Simulation summary

## InSb (No. 166)
TM results
calculated band gap: 0.00 eV
experimental value: InSb (sphalerite, F-43m): band gap 0.17 eV (300 K, direct)

## BaRhO6I (No. 149)
HISS+SOC results
calculated band gap: 4.31 eV

## bromellite (BeO)
r²SCAN results
calculated band gap: 8.52 eV
experimental value: band gap 10.6 eV (wurtzite)

## ScPtZn (No. 189)
HSE06 results
calculated band gap: 0.00 eV